DFT results

According to DFT (r2SCAN), the (001) surface of La2GeS (I41/amd) has a surface energy of 0.64 J/m2.

At the r2SCAN+U level, V2O5 (P42/m) shows a calculated least direct gap of 1.81 eV. When V2O5 (Pmmn) is measured, the smallest direct gap is 2.3 eV (powder, diffuse reflectance).